| compound | space group | case | method | result | measured |
|---|---|---|---|---|---|
| (010) wolframite-type VInO4 surface | P2/c | - | r²SCAN | surface energy 0.67 J/m² | - |
| Hg2Cd2ZnTe5 | Cm | (11-4) surface | r2SCAN+rVV10 | surface energy 0.33 J/m² | - |
| reedmergnerite (NaSi3BO8) | - | - | r2SCAN+rVV10 | bulk modulus 79 GPa | bulk modulus 69 GPa (reedmergnerite, single crystal, high-pressure X-ray diffraction) |
| MnPd7 | Fm-3m | - | r²SCAN | largest atomic moment 4.27 μB; magnetisation 0.63 T; size of the spin polarisation at Fermi level 57.1 %; lead of parallel spins over the best other order 28 meV per magnetic atom | - |
| trigonal CrSmTeO6 | P-31c | - | r2SCAN+U | density 6.17 g/cm³; energy above competing phases -15 meV/atom | - |
| SrInBi2 | P4/mmm | - | r2SCAN+rVV10 | shear modulus 18 GPa; Young's modulus 46 GPa | - |
| monoclinic SnCd3K2As4 | Cm | - | r2SCAN+rVV10 | bulk modulus 35 GPa | - |
| tetragonal ZrBaN2 | P4/nmm | - | AFQMC on cohesion (against r2SCAN) | correction by AFQMC to the cohesive energy 0.01 eV per atom | - |
| monoclinic Th2C2Sb | C2/m | - | derived from the RPA on the volume (on r2SCAN's orbitals) | mass of Th per volume by the RPA 7.13 g/cm³ | - |
| Fe3GaSn2 | P6/mmm | - | r²SCAN | net magnetic moment 0.00 μB per atom | - |
| (01-13) trigonal Bi2YLi3 surface | P-3m1 | - | r2SCAN+rVV10 | surface energy 0.68 J/m² | - |
| orthorhombic MgLiSbO4 | Imma | - | diffusion Monte Carlo on cohesion (with LDA's fixed nodes, against r2SCAN+rVV10) | correction by diffusion Monte Carlo to the cohesive energy -0.09 eV per atom | - |
| cubic Mn3Ta | Fm-3m | - | r²SCAN | shear modulus 66 GPa; Young's modulus 165 GPa | - |
| cubic CoTi2 | Fd-3m | - | PBEsol+DMFT at 600 K with a fixed double counting | magnetic ions' share of the states at the poorer edge of the gap by DMFT, taken as 0 if there is no gap or a wide band sets it 0.00 % | - |
| tetragonal Mo2MgO4 | I-4m2 | - | r²SCAN | bulk modulus 160 GPa | - |
| tetragonal Al4RhLi3 | I4/mmm | - | r²SCAN | bulk modulus 79 GPa | - |
| tetragonal Ga9Ru5Sm2 | I4/mmm | - | r²SCAN | tensile strain at the peak stress 36 %; ideal tensile strength along c 15.6 GPa | - |
| orthorhombic SrGe6N8 | Imm2 | - | HSE | calculated least direct gap 4.54 eV | - |
| Si2H2S3 | P-421c | - | DD-r2SCANH | calculated band gap 5.31 eV | - |
| orthorhombic CaV2O10P2 | Fdd2 | - | r2SCAN+U | shear modulus 74 GPa; Young's modulus 185 GPa | - |
| triclinic Mo2V4O13 | P1 | - | r2SCAN+U | shear modulus 49.2 GPa; Young's modulus 119 GPa | - |
| orthorhombic GaNiLa2 | Amm2 | - | r2SCAN+rVV10 | volume 24.6 Å³ per atom | - |
| hexagonal Sc3ZnN2 | P63/mmc | - | r²SCAN | calculated band gap 0.00 eV | - |
| (110) cubic MoBaO3 surface | - | - | r²SCAN | surface energy 1.40 J/m² | - |
| orthorhombic Sr2AsF | Pmmn | - | r²SCAN | net magnetic moment 0.00 μB per atom | - |
| downeyite (SeO2) | - | - | r²SCAN | volume 15.2 Å³ per atom | volume 14.65 Å³/atom (173 K, diffraction) |
| (112) tetragonal AlGa2Mn5 surface | I4/mmm | - | r²SCAN | surface energy 1.57 J/m² | - |
| (BrOF2)(AsF6) | Pna21 | - | r2SCAN+rVV10 | formation energy -1.61 eV per atom | - |
| (11-20) trigonal FeMnGe surface | P-3m1 | - | r²SCAN | work function 4.50 eV | - |
| cubic Zn2Ca6N | Fm-3m | - | r²SCAN | formation energy -0.38 eV per atom | - |
| tetragonal Pt3Co4 | I4/mmm | - | r²SCAN | largest atomic moment 2.10 μB; magnetisation 1.14 T; size of the spin polarisation at Fermi level 59 %; lead of parallel spins over the best other order 7 meV per magnetic atom | - |
| hexagonal FeMnLa3Se7 | P63 | - | HSE | calculated band gap 1.95 eV | - |